First-principles data

AgBi(CO3)2 [No. 148] | HSE06, on the structure from r²SCAN | ion-clamped dielectric constant from the HSE06 hybrid functional: 3.53
AgC2O2 [No. 12] | HSE06, on the structure from r²SCAN | ion-clamped dielectric constant from the HSE06 hybrid functional: 3.81
strontium thiocyanate [No. 12] | HSE06, on the structure from r²SCAN+rVV10 | ion-clamped dielectric constant from the HSE06 hybrid functional: 3.22
ThZr(CN2)N2 [No. 160] | HSE06, on the structure from r²SCAN | ion-clamped dielectric constant from the HSE06 hybrid functional: 5.33
Na2Zn(N3)4 [No. 12] | HSE06, on the structure from r²SCAN | ion-clamped dielectric constant from the HSE06 hybrid functional: 2.52
Al2TeSe4 [No. 87] | HSE06, on the structure from r²SCAN+rVV10 | ion-clamped dielectric constant from the HSE06 hybrid functional: 7.90
NaAgF4 [No. 12] | HSE06, on the structure from r²SCAN | ion-clamped dielectric constant from the HSE06 hybrid functional: 2.49
CsC2O2 [No. 12] | HSE06, on the structure from r²SCAN | ion-clamped dielectric constant from the HSE06 hybrid functional: 2.61
cesium tetraperoxotantalate(V) [No. 121] | HSE06, on the structure from r²SCAN | ion-clamped dielectric constant from the HSE06 hybrid functional: 2.66
paratellurite (tellurium(IV) oxide) | HSE06, on the structure from r²SCAN | ion-clamped dielectric constant from the HSE06 hybrid functional: 4.72 [measured: electronic permittivity 5.38 (alpha, tetragonal paratellurite, single crystal, along c, 300 K, FT-IR reflectance)]
NaSbF4 [P2/c] | HSE06, on the structure from r²SCAN | ion-clamped dielectric constant from the HSE06 hybrid functional: 2.07
beta-SnS [Cmcm] | HSE06, on the structure from r²SCAN+rVV10 | ion-clamped dielectric constant from the HSE06 hybrid functional: 15.38 [measured: SnS (Pnma): electronic permittivity 19 (single crystal, along b, 300 K, oscillator fit to polarised far-infrared reflectivity)]
sodium aluminum tetrafluoride [No. 11] | HSE06, on the structure from r²SCAN | ion-clamped dielectric constant from the HSE06 hybrid functional: 1.86
K2Mg(TeO3)2 [No. 166] | HSE06, on the structure from r²SCANh | ion-clamped dielectric constant from the HSE06 hybrid functional: 3.01
LaBeO(BO3) [No. 143] | HSE06, on the structure from r²SCAN | ion-clamped dielectric constant from the HSE06 hybrid functional: 3.52
K2BrCl5 [P21/m] | HSE06, on the structure from r²SCAN+rVV10 | ion-clamped dielectric constant from the HSE06 hybrid functional: 3.20